Computed values

Compound & Space group & System & measured & Theory & Remark & Result \\
\hline
rock-salt ScN & Fm-3m & (001) surface, 6.7 Å film & - & PET-OMat-S (machine-learned potential) & - & surface energy 1.17 J/m2 \\
GaIn5Te2Se4 & - & two-dimensional (2D) nanosheet & - & AM05 & - & energy of mixing from In5GaSe6 and In5GaTe6 as such sheets 9.402 meV/atom \\
TaNbN2 & Imm2 & (010) surface, 5.7 Å film & - & LDA & - & surface energy 3.72 J/m2 \\
GeSe2 (germanium diselenide) & Fdd2 & - & GeSe2 (P21/c): band gap 2.74 eV (at an unstated temperature) & HSE06 & - & theoretical band gap 2.41 eV \\
scandium gallium nitride (Sc2GaN3) & P-3m1 & Cd on the Ga site (Cd(Ga)), 1 in 4 & - & PBE+D2 & doubtful & net spin moment of the cell 0.292 μB; largest spin moment on one atom 0.033 μB \\
magnesium cadmium zinc oxide (MgCdZnO3) & P3m1 & neutral Cd vacancy (V(Cd)), 24-atom cell, from the pure elements & - & PBE & - & formation energy 3.39 eV \\
potassium copper arsenide (KCu4As2) & R-3m & Sn on the As site (Sn(As)), 1 in 8 & - & PBE & - & substitution energy 0.61 eV \\
Pt4SSe6Te & P3m1 & Cl on the Se site (Cl(Se)) (site 3 of 6), 1 in 24 & - & r2SCAN & - & density of states within about 0.4 eV of the Fermi level 0.267 states/eV per atom \\
SiGe3N4O2 & P1 & neutral H interstitial (H(i)), 30-atom cell, from the pure elements & - & PBE & doubtful: it includes the strain energy of another functional's geometry & formation energy 1.94 eV \\
2H-tungsten ditelluride & P63/mmc & two-dimensional (2D) nanosheet, 3 layers & - & rev-vdW-DF2 & - & cleavage energy 0.36 J/m2 \\
MgO & - & (001) film, about 8 Å thick, with Zn for the outermost Mg & - & HSE06@PBE & - & electron affinity 3.15 eV \\
TaPO5 & P4/nmm & - & TaPO5 (P21/c): volume 14.08 Å³/atom (diffraction) & PBEsol & - & volume 11.9 Å³/atom \\
Zn6S5Se & P-4m2 & - & - & LDA & - & formation energy -0.90 eV/atom \\
In4Se3S & R3m & - & - & LDA & doubtful: it includes the strain energy of another functional's geometry & energy of mixing from InSe and InS in the R3m structure 4.627 meV/atom \\
gallium aluminum arsenide (GaAl2As3) & Imm2 & neutral As vacancy (V(As)) (next to 2 Al and 2 Ga), 30-atom cell, from the pure elements & - & PBEsol & - & formation energy 3.67 eV \\
PtPdTe4 & P21/c & neutral Pt vacancy, 24-atom cell & - & r2SCAN+rVV10 & - & theoretical gap between filled and empty levels 0.000 eV \\
RhCo & P-6m2 & - & - & WC & - & net magnetic moment 1.18 μB/atom \\
barium zirconium titanium oxide (Ba2ZrTiO6) & Fm-3m & - & - & LDA & doubtful: it includes the strain energy of another functional's geometry & energy of mixing from BaTiO3 and BaZrO3 in the Pm-3m structure -4.187 meV/atom \\
NbSn2Se6 & - & sheet & - & PBE & - & density of states within about 0.4 eV of the Fermi level 0.316 states/eV per atom \\
zinc-blende GaBi & F-43m & (110) surface, 17.9 Å film & - & PBE+D4 & - & work function 4.07 eV \\
Zn5Se2Te3 & Cm & neutral Zn vacancy (V(Zn)) (site 1 of 5), 30-atom cell & - & PBEsol & - & mean outward shift of the defect site's first shell of neighbours -0.081 Å; largest shift of a host atom 0.275 Å \\
altaite (lead telluride) & - & (110) surface, 4.6 Å film & PbTe (Fm-3m): electron affinity 4.7 eV & r2SCAN & - & electron affinity 3.55 eV \\
double perovskite cesium silver indium bromide & - & - & optical gap 2.36 eV (powder, diffuse reflectance) & r2SCAN & doubtful & theoretical widest gap near the Fermi level 0.730 eV \\
Al2Ga4Sb2PN3 & Pm & - & - & PBEsol & doubtful: the cell and its end members may not have kept one structure & energy of mixing from Ga4Al2P3N3 and Ga4Al2Sb3N3 in the Pm structure 123.1 meV/atom \\